First-principles data

orthorhombic copper(I) dicyanamide (space group Cmcm, no. 63), sheared by +2.4% between the [001] and [100] axes | HSE06+D3(BJ) | calculated band gap: 3.42 eV
tetragonal Ti3Fe2Pd intermetallic (space group P4/mmm, no. 123) | r2SCAN | volume: 13.7 Å³/atom
Pb3Sn3S4Se2 (space group P3m1) | PBEsol | lowest optical phonon at the zone centre (negative if imaginary): 30.52 cm⁻¹
Rb2KNbO4 (space group I-42m) | AM05 | hole mass (harmonic mean over directions): 3.247 m_e
Ba2GaSbO6 (space group Fm-3m) | DD-RSH-CAM | calculated smallest direct gap: 3.074 eV
SrPd2Pb2 (space group P4/nmm) | PBEsol | calculated band gap: 0.00 eV
tetragonal Cs2GaInI6 (cesium gallium indium iodide) (space group P4/mmm, no. 123), cell parameters taken from Cs2LuInI6 | PBEsol | density of states within about 0.2 eV of the Fermi level: 0.255 states/eV per atom
Al7As4Sb3 (space group R3), +0.8% uniaxial strain along [0001] | PBEsol | hole mass (harmonic mean over directions): 0.213 m_e | energy relative to the unstrained cell: 0.520 meV/atom | uniaxial stress, positive in tension: 0.859 GPa
cubic NpSn3 intermetallic (space group Pm-3m, no. 221), ε_biax = +3% in the (001) plane | HSE06 | calculated band gap: 0.00 eV; vs measured: unstrained NpSn3 (Pm-3m): band gap = 0 eV (a metal, no gap)
Rh5CuAl6 (space group Cmmm) | HSE12 | volume: 13.1 Å³/atom
hexagonal ScTaCo4Ga2 intermetallic (space group P-6m2, no. 187) | HISS (remark: doubtful) | volume: 15.3 Å³/atom
HfS3 (space group Cmcm), -1% biaxial strain in the (010) plane | rev-vdW-DF2 | volume: 20.3 Å³/atom